We ran optB86b-vdW on Cd4SnGe3As8 [C2] (remark: doubtful: it includes the strain energy of another functional's geometry) and found that its energy of mixing from CdSnAs2 and CdGeAs2 in the I-42d structure is 3.712 meV/atom.
We ran r2SCAN meta-GGA on a (010) slab of cobalt titanium sulfide (CoTi₂S₄) [C2/m] (6.6 Å thick film) and found that its work function is 4.85 eV.
When Ag₈CuSn₂ intermetallic [C2/m] is calculated with r2SCAN meta-GGA, the energy of formation is 0.05 eV per atom.
We ran HSE06 hybrid DFT on an As atom occupying a Si lattice site (site 3 of 9) in tin silicide (SnSi₃) [P3m1] (1 of 27 replaced) and found that its density of states within about 0.4 eV of the Fermi level is 0.153 states/eV per atom.
When a (010) slab of indium gallium aluminum antimonide (InGaAl₃Sb₅) [Cm] (4.4 Å thick film) is calculated with r2SCAN meta-GGA, the electron affinity is 3.65 eV.
When a neutral Pt-on-In antisite in Pt₆AgIn intermetallic [P4/mmm] (simulation box of 32 atoms) is calculated with r2SCAN meta-GGA, the mean outward shift of the defect site's first shell of neighbours is -0.021 Å and the largest shift of a host atom is 0.022 Å.
When beryllium cadmium mercury sulfide (Be₆CdHgS₈) [F-43m] is calculated with DFT (PBEsol), the hole mass (harmonic mean over directions) is 0.527 m_e and the energy of mixing from Be3HgS4 and Be3CdS4 in the P-43m structure is 0.042 meV/atom.
We ran PBEsol+DMFT on Ni substituting for Co in Pb2CoTeO6 [C2/m] (1 in 4) and found that its largest lasting moment of a d shell in the paramagnet is 2.858 μB and its largest instantaneous moment of a d shell is 2.886 μB.
We ran r2SCAN meta-GGA on a Se atom occupying an As lattice site in Al₃InAsSb₃ [P1] (1 of 4 replaced) (remark: doubtful) and found that its substitution energy is 0.50 eV.
When the (100) surface of VHfTaC3 [I4mm] (6.3 Å film) is calculated with HISS+SOC, the work function is 4.11 eV.
We ran TASK on DyAgPb intermetallic [P6₃mc] and found that its density of states within about 0.2 eV of the Fermi level is 1.603 states/eV per atom, its spin polarisation near the Fermi level is -93.80 % and its largest spin moment on one atom is 4.674 μB.
We ran WC on the (010) surface of Ag2HgSiS3Se [Cm] (7.9 Å film) (remark: doubtful: it includes the strain energy of another functional's geometry) and found that its surface energy is 0.40 J/m².
We ran HSE06 hybrid DFT on hafnium titanium nitride (Hf₂TiN₃) [P2₁/m] and found that its density of states within about 0.4 eV of the Fermi level is 0.284 states/eV per atom.
We ran GAM on a sheet of ZnB2C8N8 and found that its ionization potential is 9.67 eV.
When ScFe4Si2 [P42/mnm] is calculated with HSE06 hybrid DFT, the density of states within about 0.4 eV of the Fermi level is 0.398 states/eV per atom, the spin polarisation near the Fermi level is -17.38 % and the largest spin moment on one atom is 2.736 μB.
When a Pt atom occupying a Bi lattice site in rhombohedral AlBiO₃ [R3c] (1 of 8 replaced) is calculated with HSE06 hybrid DFT, the computed widest gap near the Fermi level is 2.580 eV, the computed gap between filled and empty levels is 2.580 eV, the net spin moment of the cell is 1 μB and the largest spin moment on one atom is 0.502 μB.
When a neutral Mo-on-Nb antisite in NbW6Mo [P4/mmm] (32-atom cell, from the pure elements) is calculated with r2SCAN meta-GGA, the defect formation energy is 0.27 eV.
We ran DFT-LDA on a (101) slab of Zr₂Ir intermetallic [I4/mcm] (8.5 Å thick film) and found that its density of states within about 0.2 eV of the Fermi level is 1.096 states/eV per atom.
We ran DFT-LDA on a (101) slab of MgPt₅Zn₄ intermetallic [P4/mmm] (8.5 Å thick film) and found that its computed band gap is 0.00 eV.
When an O atom occupying a N lattice site (site 1 of 7) in gallium aluminum nitride (Ga₄Al₃N₇) [R3m] (O doping level: 4.76%) is calculated with DFT-LDA, the computed widest gap near the Fermi level is 1.973 eV and the computed gap between filled and empty levels is 0.000 eV.
When Ga substituting for As in Ca3AsP2 [P-62m] (1 in 6) is calculated with HSE06 hybrid DFT, the computed widest gap near the Fermi level is 0.552 eV, the computed gap between filled and empty levels is 0.552 eV, the net spin moment of the cell is 2 μB and the largest spin moment on one atom is 0.309 μB.
When GaAgMgCaSe₄ [I-4] is calculated with PET-OMat-S (machine-learned potential), the shear modulus (Hill average) is 10.64 GPa, the Young's modulus (Hill average) is 29.45 GPa, the highest zone-centre vibration of the computed cell is 267.4 cm⁻¹, the energy of mixing from Mg2AgGaSe4 and Ca2AgGaSe4 in the I-42m structure is -1.066 meV/atom, the Poisson's ratio (Hill average) is 0.384 and the longitudinal speed of sound in a polycrystal is 3.722 km/s.
We ran r2SCAN meta-GGA on a 2D slab of Mo₃W₂S₂Se₈ and found that its electron affinity is 3.99 eV.
We ran r2SCAN meta-GGA on Ba4Li3AgCu4As8 [I-42m] and found that its volume is 21.0 Å³ per atom.
When a neutral vacancy on the Co sublattice (next to 4 Co, 4 Ir and 4 Ru) in TaRu₃IrCo₃ intermetallic [P-4m2] (simulation box of 32 atoms) is calculated with DFT-LDA, the density of states within about 0.4 eV of the Fermi level is 1.192 states/eV per atom.
When the neutral P self-interstitial in barium yttrium platinum phosphide (BaYPt₂P₂) [P-3m1] (24-atom supercell, referenced to the pure elements) is calculated with mBEEF (remark: doubtful: it includes the strain energy of another functional's geometry), the defect formation energy is 1.79 eV.
When TaRu₂ intermetallic [I4₁/amd] is calculated with PET-OMat-S (machine-learned potential), the energy of formation is -0.24 eV per atom.
We ran EAM (force field) on CsCl-type AlCo and found that its longitudinal speed of sound in a polycrystal is 5.613 km/s, its transverse speed of sound in a polycrystal is 2.358 km/s and its elastic Debye temperature is 337.0 K. Experimentally, it has a Debye temperature of 630 K (calorimetric, adiabatic low-temperature calorimetry).
We ran r2SCAN meta-GGA on a neutral vacancy on the Ge sublattice (site 1 of 3) in Ge₃Si₃N₈ [Cc] (28-atom supercell, referenced to the pure elements) and found that its defect formation energy is 7.73 eV.
When a (101) slab of SnCs₂Br₄I₂ [I4/mmm] (12.8 Å thick film) is calculated with vdW-DF3-opt1, the electron affinity is 4.92 eV.
When a Cu atom occupying a Fe lattice site in barium calcium iron oxide (Ba₃CaFe₂O₉) [P-3m1] (1 of 6 replaced) is calculated with DD-PBE0, the computed widest gap near the Fermi level is 0.828 eV, the computed gap between filled and empty levels is 0.765 eV, the net spin moment of the cell is 3 μB and the largest spin moment on one atom is 2.372 μB.
When strontium calcium vanadium oxide (Sr₂CaV₂O₈) [Cm] is calculated with HSE06 hybrid DFT, the density is 4.114 g/cm³, the mean distance to the nearest neighbour is 1.868 Å, the lattice constant a is 9.865 Å, the lattice constant b is 5.573 Å, the lattice constant c is 7.243 Å and the β of the conventional cell is 115.5 °.